First-principles data

LiSr2SiO4F [P21/m], Ga substituting for Si, 1 in 4 by PBEsol => computed width of the largest electronic gap close to EF 4.298 eV, computed electronic gap between occupied and empty levels 0.000 eV
KAsS₃ [P2₁, no. 4], neutral potassium monovacancy, supercell of 30 atoms by r2SCAN+D3(BJ)-ATM => computed width of the largest electronic gap close to EF 2.051 eV, computed electronic gap between occupied and empty levels 0.000 eV
Y₂ScIn₃Se₆ [C2/m, no. 12], cadmium-for-indium substitution (site 2 of 2), 1 of 12 replaced by HSE06 => computed width of the largest electronic gap close to EF 0.522 eV, maximum site-projected spin moment 0.301 Bohr magnetons
InAl₅N₆ [P3m1, no. 156], carbon-for-nitrogen substitution (site 2 of 6), 16.7% C substitution by HSE06+D3(BJ) (remark: doubtful) => computed width of the largest electronic gap close to EF 1.421 eV, M_tot per cell 0.057 Bohr magnetons, maximum site-projected spin moment 0.029 Bohr magnetons
In6As5Sb [C2] by HSE06 => computed width of the largest electronic gap close to EF 0.282 eV, computed electronic gap between occupied and empty levels 0.282 eV
MgCd2STe2 [Cm], Se substituting for Te (next to 2 Cd and 2 Mg), 1 in 12 by r2SCAN+D4 => computed width of the largest electronic gap close to EF 1.535 eV, computed electronic gap between occupied and empty levels 1.535 eV
Al₇P₅As₂ [R3m, no. 160], neutral aluminum monovacancy (site 5 of 7), supercell of 56 atoms by PBEsol (remark: doubtful: the moment doesn't fit the electron count, so bands are partly filled on this k-mesh) => computed width of the largest electronic gap close to EF 0.833 eV, computed electronic gap between occupied and empty levels 0.000 eV
Ca₂ZnO₃ [Cmc2₁, no. 36], phosphorus-for-oxygen substitution (4-fold site), 1 of 24 replaced by DD-PBE0 (remark: doubtful) => computed width of the largest electronic gap close to EF 2.314 eV
Al₄PAs₃ [Pmn2₁, no. 31], neutral arsenic monovacancy (site 3 of 3), supercell of 32 atoms by HSE06 (remark: doubtful) => computed width of the largest electronic gap close to EF 0.940 eV, M_tot per cell 0.000 Bohr magnetons, maximum site-projected spin moment 0.000 Bohr magnetons
litharge (PbO), iridium-for-lead substitution, 1 of 16 replaced by DD-r2SCANH => computed width of the largest electronic gap close to EF 1.631 eV, computed electronic gap between occupied and empty levels 1.631 eV, M_tot per cell 1 Bohr magnetons [observed: undoped PbO (litharge (α, tetragonal), P4/nmm): band gap 1.9 eV]
ScAgTiS4 [Imma] by HSE06 => computed width of the largest electronic gap close to EF 0.692 eV, computed electronic gap between occupied and empty levels 0.692 eV
InYAl₂N₄ [P3m1, no. 156], neutral yttrium monovacancy, +3% biaxial strain in the (0001) plane of the ordered structure, 32-atom supercell by r2SCANh (remark: doubtful) => computed width of the largest electronic gap close to EF 0.725 eV, computed electronic gap between occupied and empty levels 0.725 eV, M_tot per cell 3 Bohr magnetons
GeSi₂ [P2/m, no. 10], phosphorus-for-silicon substitution (next to 2 Ge and 2 Si), 1 of 16 replaced by PBEsol => computed width of the largest electronic gap close to EF 0.318 eV, computed electronic gap between occupied and empty levels 0.000 eV
kesterite-type Cu₂ZnGeS₄, ruthenium-for-germanium substitution, 1 of 4 replaced by SOGGA11 => computed width of the largest electronic gap close to EF 0.360 eV, computed electronic gap between occupied and empty levels 0.360 eV [observed: undoped Cu2ZnGeS4 (I-4): band gap 2.11 eV (10 K, optical transmission)]
CdZnS₂ [Pmm2, no. 25], neutral antisite zinc on the cadmium sublattice (site 2 of 2), supercell of 24 atoms by r2SCANh => computed width of the largest electronic gap close to EF 2.531 eV, computed electronic gap between occupied and empty levels 2.531 eV
Tl₂PdBr₄ [P4/mmm, no. 123] by HSE06 (remark: doubtful) => computed width of the largest electronic gap close to EF 1.672 eV